Computed values

Crystal  Space group  Case  Method  Remark  Result  experiment
Mo2AlC MAX phase(0001) slab  P63/mmc  -  DFT (r2SCAN)  -  surface energy 2.49 J/m2  -
Ba4SrAs4  Cmce  -  DFT (r2SCAN)  -  density 5.06 g/cm³; energy above competing phases 1 meV/atom; cohesive energy 3.74 eV/atom  -
CaPo  P63/mmc  -  hybrid DFT (HSE06)  -  energy of formation -1.46 eV/atom  -
Mn32Co31  Im-3m  -  DFT (r2SCAN)  -  largest atomic moment 3.17 μB; magnetisation 2.04 T; size of the spin polarisation at Fermi level 75 %; lead of parallel spins over the best other order 39 meV per magnetic atom  -
MgPdIn(210) slab  F-43m  -  DFT-PBEsol  -  surface energy 1.00 J/m2  -
Sr10O(PO4)6  P-6  -  hybrid DFT (HSE06)  -  calculated least direct gap 3.89 eV  -
Ra3Mo2O9  R-3c  -  hybrid DFT (HSE06)  -  calculated band gap 4.34 eV  -
Cs2PtCd  P-3m1  -  DFT-PBEsol  -  bulk modulus 20 GPa  -
TlGaSe2  I4/mcm  -  DFT (r2SCAN)  -  density 6.77 g/cm³; cohesive energy 2.63 eV/atom; states at Fermi level 0.035 per eV per atom  density 6.72 g/cm³ (TlSe type, high-pressure form II, directly measured density)
Cs2SnF4  I4/mmm  -  DFT (r2SCAN)  -  bulk modulus 34 GPa  -
CuVO3  Imma  -  r²SCAN+U  -  energy of formation -1.71 eV/atom  -
TlIn2(OH)F8·H2O  P21/m  -  HSE06+D3  -  energy of formation -1.97 eV/atom  -
BeF2(001) slab  Cm  -  r²SCAN+rVV10  may be polar  surface energy 1.23 J/m2  -
Ba3Sr2Sc4WO13  P4/mmm  -  DFT (r2SCAN)  -  energy of formation -3.25 eV/atom  -
4H-SnS2  P63mc  -  HSE06+D3  -  calculated least direct gap 2.37 eV; density 4.64 g/cm³  SnS2 (CdI2 type (C6), P-3m1): smallest direct gap 2.88 eV (direct transition, optical absorption); SnS2 (P-3m1): density 4.49 g/cm³
Zn8Be4Sn5Si7N24  P1  -  hybrid DFT (HSE06)  -  calculated band gap 3.52 eV  -
CsCa4Hg2TlC16  P-3m1  -  r²SCAN+rVV10  -  mean surface energy of the equilibrium shape 0.74 J/m²; share of the equilibrium shape on its main form of face 68 %; flatness of the equilibrium shape 4.44; elongation of the equilibrium shape 1; sphericity of the equilibrium shape 0.65; formation energy of a 5 nm particle -0.025 eV per atom  -
V4Si5As3(001) slab  P4mm  sites: 1  RPA, on RPBE's structures  -  adsorption energy of H in the RPA -0.29 eV  -
MgSc4ZrN6  C2/m  -  DFT (r2SCAN)  -  density 4.61 g/cm³; energy above competing phases 2 meV/atom; cohesive energy 6.34 eV/atom  -
SrTa2Sb2O9  R32  -  DFT (r2SCAN)  -  density 5.99 g/cm³; energy above competing phases 89 meV/atom; cohesive energy 5.99 eV/atom  -
BaBiO2Cl(130) slab  Cmcm  -  DFT (r2SCAN)  -  surface energy 0.38 J/m2  -
Cd2B2O5  P-1  -  a hybrid's calculation of manganese's light (HSE06 ΔSCF on r²SCAN+U's structure, scaled to measurement)  -  energy of Mn²⁺'s emission 2.04 eV  -
Zr24GeO47  P1  (01-1) surface  DFT (r2SCAN)  -  surface energy 1.29 J/m2  -
Al2Cr3O12  Pbcn  -  DFT (r2SCAN)  -  density 2.90 g/cm³; energy above competing phases -48 meV/atom; cohesive energy 5.25 eV/atom  -